DFT results

MnFePtNi9 (P4mm) by SevenNet-0 (machine-learned potential) -> bulk modulus 199 GPa
Ca2ZrSnO6 (P4/mmm, no. 123) by MACE-MPA-0 (machine-learned potential) (remark: without LO-TO splitting) -> top optical phonon 805 cm-1
TiN (P63/mmc) by MACE-MPA-0 (machine-learned potential) -> shear modulus (Hill average) 181.3 GPa, Young's modulus (Hill average) 442.7 GPa, elastic constant C11 565.7 GPa, elastic constant C12 145.2 GPa, elastic constant C13 98.31 GPa, elastic constant C33 565.3 GPa; vs expt.: TiN (Fm-3m): shear modulus = 176.2 GPa, Young's modulus = 450 GPa (298 K)
LiCr2InF8 (I422, no. 97), spins alternating (101) planes by DFT (PBE) -> density 4.302 g/cm³, mean distance to the nearest neighbour 2.031 Å
ordered Ge0.375Si0.625 (Cm, no. 8), at 8 GPa by r2SCAN meta-GGA -> computed smallest direct gap 0.720 eV
zinc-blende Si0.5Ge0.5 (F-43m, no. 216) by GFN1-xTB (tight binding) -> energy relative to the I-4m2 structure 10.16 meV/atom
monoclinic K2SnBr6 by PW91 (remark: doubtful: it includes the strain energy of another functional's geometry) -> energy relative to the Fm-3m structure -17.39 meV/atom
Sr2ZrRuO6 (I4/m, no. 87) by r2SCAN+rVV10 -> density of states within about 0.2 eV of the Fermi level 0.276 states/eV per atom, spin polarisation near the Fermi level -100 %, largest spin moment on one atom 1.492 μB
ordered Sn0.5Ge0.5Se, 2D sheet, +1% uniaxial strain along a shortest lattice vector by DFT (PBE) -> energy relative to the unstrained cell 0.345 meV/atom, uniaxial stress, positive in tension 0.252 N/m
Cd2SSe (P-4m2), +1% uniaxial strain along [100] by DFT (PBEsol) -> volume 26.2 Å³/atom
Sb2Te3, 2D sheet, -2% biaxial strain in its plane by PET-OMat-S (machine-learned potential) (remark: without LO-TO splitting) -> top optical phonon 179 cm-1
SiO2 (P6_322, no. 182) by GW (G₀W₀@PBE) -> computed smallest direct gap 8.610 eV; vs expt.: SiO2 (P42/mnm): optical gap = 8.75 eV (single crystal, 290 K, optical absorption threshold)
YBiAl2O6 (I-42m, no. 121) by rVV10+U -> volume 10.8 Å³/atom
VCl3, 2D sheet by DFT (PBEsol) -> net moment 0.50 μB/atom
Al4TeSe2S (R3m, no. 160) by PET-OMat-S+D3(BJ) (machine-learned potential) -> energy of formation -0.58 eV/atom
Gd2Pt6Al3 (R-3c, no. 167) by PBE+U -> lattice constant a 8.115 Å, lattice constant c 21.36 Å
MnGeO3 ilmenite, at 15 GPa by r2SCAN meta-GGA -> change in volume -6.708 %
InGa2AlAs4 (Pm, no. 6) by PET-OMAD-S (machine-learned potential) -> energy of formation -0.30 eV/atom
ReTe2 (P-3m1, no. 164) by MACE-MPA-0 (machine-learned potential) (remark: doubtful: it includes the strain energy of another functional's geometry) -> energy of formation 0.28 eV/atom
HfNiGeSi (Pm, no. 6) by PET-OMat-S (machine-learned potential) -> volume 15.7 Å³/atom
Mg14CuFeO16 (P4/mmm) by DFT-LDA -> density of states within about 0.4 eV of the Fermi level 0.207 states/eV per atom, largest spin moment on one atom 3.480 μB
Nb3Co3Ge2Si (P-62m), -3% biaxial strain in the (10-10) plane, other dimensions held by DFT (PBEsol) -> net moment 0.10 μB/atom
MnCoTi2O6 (R3, no. 146) by PET-OMat-S (machine-learned potential) (remark: not the ground state) -> lowest optical phonon at the zone centre (negative if imaginary) 152.0 cm⁻¹
rock-salt PbTe (Fm-3m, no. 225) by HSE06 hybrid DFT -> computed smallest direct gap 1.038 eV; vs expt.: smallest direct gap = 0.32 eV (rocksalt, 300 K)